Compound, Symmetry, Case, Theory, Remark, Cell volume per atom [A^3/atom], measured
MgY2HfO6, #146, -, DFT (PBEsol), -, 13, -
Nb12As3P, #202, -, DFT (r2SCAN), -, 17, -
CdHg4S5, #82, -, Stillinger-Weber (force field), -, 25, -
C22H14, #2, pressure: 1 GPa, r²SCAN+D3(BJ), doubtful: the cell isn't fully relaxed, 8, "C22H14 (P-1) at ambient pressure: volume = 9.52 Å³/atom (293 K, diffraction)"